We ran HSEsol+SOC on In2Se in P-3m1 (on the lattice of In2Te) and found that its D(E) averaged from about 0.2 eV below to about 0.2 eV above EF is 0.202 states/eV per atom.

We ran LDA on H5NI2 in No. 44 and found that its enthalpy of formation is -0.61 eV atom⁻¹.

When YCu2GeSi in No. 107 is calculated with PBEsol, the D(E) averaged from about 0.2 eV below to about 0.2 eV above EF is 0.232 states/eV per atom, the Hill shear modulus is 70.25 GPa, the Young's modulus (Voigt–Reuss–Hill average) is 176.7 GPa, the single-crystal elastic constant C11 is 208.6 GPa, the single-crystal elastic constant C12 is 57.05 GPa and the single-crystal elastic constant C13 is 90.04 GPa.

When Ir2B in No. 194 is calculated with r2SCAN, the V/N is 11.8 Å^3/atom.

When LaIrGe3 in No. 107 is calculated with HSE06, the lowest zone-centre optic mode frequency (negative when imaginary) is 97.23 1/cm.

We ran HSE06 on WTaAl10 in No. 149 and found that its enthalpy of formation is -0.20 eV atom⁻¹.

When TiSn2Se6 in No. 12 is calculated with HSE06+D3(BJ) (remark: doubtful: it includes the strain energy of another functional's geometry), the enthalpy of formation is -0.66 eV atom⁻¹.

We ran HSE12s on Mo3In in No. 123 (lattice fixed to that of Ta3In) and found that its calculated energy band gap is 0.00 eV.

When disodium acetylide (NaC) in No. 71 is calculated with HSE06, the cell parameter a is 4.155 Å, the b lattice parameter is 5.401 Å, the unit cell dimension c is 6.339 Å, the D_calc is 1.635 g cm⁻³ and the average nearest-neighbor distance is 1.922 Å. When it is measured, a = 4.189 Å (powder, diffraction, on the paper's own axes). When NaC (I41/acd) is measured, the density is 1.575 g/cm³ (288 K).

We ran LDA on CrGeN2 in No. 194 and found that its V/N is 9.7 Å^3/atom.

We ran r2SCAN on ordered Mg3Si0.5Sn0.5 in No. 38 and found that its D(E) averaged from about 0.2 eV below to about 0.2 eV above EF is 0.346 states/eV per atom.

When SrPbLaTaO6 in No. 8 is calculated with r2SCAN, the V/N is 15.4 Å^3/atom.

We ran PBEsol on Ta3CuZn2 in P4/mmm and found that its V/N is 15.1 Å^3/atom.

We ran r2SCAN+D3(BJ) on K2AuLiS2 in No. 12 and found that its V/N is 27.7 Å^3/atom.

We ran PBEsol on double perovskite strontium aluminum tantalate and found that its V/N is 11.8 Å^3/atom.

When Cs3RbNa2Sb2 in No. 156 is calculated with B3PW91, the calculated direct gap Eg,dir is 1.326 eV.

We ran GW (G₀W₀@r2SCAN) on ScCuSe2 in No. 113 (lattice fixed to that of ScCuS2) and found that its calculated direct gap Eg,dir is 1.579 eV.

We ran HSE06 on SrCa2F6 in No. 162 ((0001) in-plane biaxial strain of +0.8%) and found that its calculated direct gap Eg,dir is 8.739 eV, its energy relative to the unstrained structure is 0.493 meV per atom and its mean in-plane stress (negative in compression) is 0.578 GPa.

When MgAg2SiSe4 in No. 121 is calculated with r2SCAN+SOC, the average electron effective mass is 0.17 m0.

We ran PET-OMAD-S (machine-learned potential) on In3Ga2As4Sb in No. 160 (external pressure of 1.5 GPa) (remark: without LO-TO splitting) and found that its maximum zone-center phonon frequency (no LO-TO splitting) is 257 1/cm.

When AgCu2Bi in Pmmn is calculated with HSE06, the V/N is 18.1 Å^3/atom.

When triiron aluminide (Fe3Al) in No. 225 is calculated with SevenNet-0 (machine-learned potential), the V/N is 11.8 Å^3/atom.

We ran r2SCAN on CdZn2S2Se in No. 21 (+1.5% biaxial strain in (001), no Poisson relaxation) (remark: without LO-TO splitting) and found that its maximum zone-center phonon frequency (no LO-TO splitting) is 305 1/cm.

When YScCu2Ga2 in No. 164 is calculated with PET-OMAD-S (machine-learned potential), the V/N is 17.4 Å^3/atom.

When Y4In2O9 in Cm is calculated with WC (remark: doubtful: it includes the strain energy of another functional's geometry), the enthalpy of formation is -3.07 eV atom⁻¹.

We ran PET-MAD-S 1.6+D3(BJ) (machine-learned potential) on Fr2Rb2Ag4Te3Se in Cm and found that its enthalpy of formation is -0.73 eV atom⁻¹.

When NbCoSi in F-43m is calculated with PET-OMAD-S (machine-learned potential), the bulk modulus B is 203 GPa.

When YScNi4Ga2 in No. 187 is calculated with r2SCAN, the enthalpy of formation is -0.57 eV atom⁻¹.

When LiNi4Sb in F-43m is calculated with r2SCAN, the D_calc is 7.962 g cm⁻³, the average nearest-neighbor distance is 2.511 Å, the cell parameter a is 6.718 Å and the Li-site bond length averaged over the 16 nearest neighbours is 2.816 Å.

We ran LDA on K3VS2Se2 in Cmm2 (remark: doubtful) and found that its hole effective mass (harmonic mean over directions) is 7.036 m0.

We ran HSE06 on TiTa5C6 in No. 164 and found that its calculated energy band gap is 0.00 eV.

When MgTiRhAl in No. 216 is calculated with LDA, the average electron effective mass is 1.32 m0.